First-principles data

Crystal & Symmetry & System & measured & Method & Remark & Result \\
\hline
Sr2SiGeO6 & Pmma & 2 + 2 superlattice & - & r2SCAN & - & mean distance from Ge to its 6 nearest neighbours 1.897 Å \\
tetragonal GeP & I4mm, #107 & - & GeP (C2/m): formation enthalpy = -0.109 eV/atom (298.15 K) & r2SCAN & - & formation energy 0.08 eV per atom \\
Nb1 Pt3 & I4/mmm, #139 & - & - & r2SCAN & - & computed band gap 0.00 eV \\
Tl2Al2P2SbAs & Pmm2 & 1 + 1 superlattice & - & PET-OMat-S+D3(BJ) (machine-learned potential) & - & elastic Debye temperature 243.9 K \\
Na1 S2 Sc1 & P3m1, #156 & - & - & r2SCAN & - & onset of strong absorption (10 per μm) 2.931 eV; reflectance at 589 nm 21.23 %; refractive index at 589 nm 2.709; extinction coefficient at 589 nm 0.000; refractive index at 193 nm 1.633; extinction coefficient at 193 nm 1.719 \\
Mn1 Ni2 Pt1 & I-4m2, #119 & - & - & SevenNet-0 (machine-learned potential) & not the ground state & formation energy -0.19 eV per atom \\
ordered Hf$_{0.5}$Zr$_{0.5}$B$_{2}$ & P6/mmm, #191 & m/n superlattice, m = 1, n = 1 & - & HSE06 & - & formation energy -1.10 eV per atom \\
Sn1 Zr1 & Cmcm, #63 & - & - & LDA & - & density of states within about 0.4 eV of the Fermi level 0.495 states/eV per atom \\
Se4 W1 Zr1 & R3m, #160 & m/n superlattice, m = 1, n = 1 & - & rVV10 & - & density of states within about 0.4 eV of the Fermi level 0.308 states/eV per atom; shear modulus (Hill average) 21.60 GPa; Young's modulus (Hill average) 55.74 GPa; elastic constant C11 125.4 GPa; elastic constant C12 52.41 GPa; elastic constant C13 13.06 GPa \\
S4 Ta1 W1 & R3m, #160 & m/n superlattice, m = 2, n = 2 & - & optB88-vdW & doubtful: it includes the strain energy of another functional's geometry & formation energy -1.09 eV per atom \\
Bi1 Rh2 S2 Sb1 & P2$_{1}$, #4 & m/n superlattice, m = 2, n = 2 & - & vdW-DF2 & - & mean electron effective mass 0.35 electron masses \\
Bi1 In1 O8 V2 & I-4, #82 & m/n superlattice, m = 1, n = 1 & - & LDA+U & - & hole mass (harmonic mean over directions) 3.011 m_e; median energy of the optical transitions 5.456 eV \\
Co2 Ge1 Mn1 & Fm-3m, #225 & - & formation enthalpy = -126.4 kJ/mol (powder, 298 K, high-temperature direct synthesis calorimetry) & WC & - & formation energy -0.26 eV per atom \\
Ta2Zn3Pt3 & Pmc21 & 2 + 2 superlattice & - & HISS & - & density of states within about 0.4 eV of the Fermi level 0.393 states/eV per atom \\
InAg3Sb & Pmmn & - & - & PBEsol & - & volume 20.1 Å³ per atom \\
ordered RbIn$_{0.5}$Ga$_{0.5}$AsH & P3m1, #156 & m/n superlattice, m = 1, n = 1 & - & HSE06 & - & density 4.208 g/cm³; mean distance to the nearest neighbour 2.211 Å; lattice constant a 4.224 Å; lattice constant c 12.96 Å; mean distance from Ga to its nearest neighbour 1.638 Å; mean distance from In to its nearest neighbour 1.830 Å \\
Ag4 Bi1 Sb1 & F-43m, #216 & - & - & EV93 & - & computed band gap 0.00 eV \\
La1 Lu1 O8 V2 & I-4m2, #119 & m/n superlattice, m = 1, n = 1 & - & PBEsol & - & volume 13.8 Å³ per atom \\
Sr2CdSi & Amm2 & - & - & r2SCAN & - & formation energy -0.38 eV per atom \\
Ba1 Ca2 Mg1 & P4mm, #99 & - & - & PBEsol+D3 & - & volume 39.1 Å³ per atom \\
Co1 Ni3 S2 Se2 & Cmm2, #35 & m/n superlattice, m = 1, n = 1 & - & r2SCAN+rVV10 & - & volume 17.1 Å³ per atom \\
ordered Al$_{2}$Se$_{1.5}$S$_{0.5}$Te & Cm, #8 & - & - & r2SCAN & - & computed band gap 2.92 eV \\
Sr2Cu2AlGaN2 & P4mm & 1 + 1 superlattice & - & PBEsol+D3(BJ)-ATM & - & density of states within about 0.4 eV of the Fermi level 0.297 states/eV per atom \\
Cl2 I1 La1 & P2$_{1}$/m, #11 & - & - & MACE-MPA-0 (machine-learned potential) & - & formation energy -2.28 eV per atom \\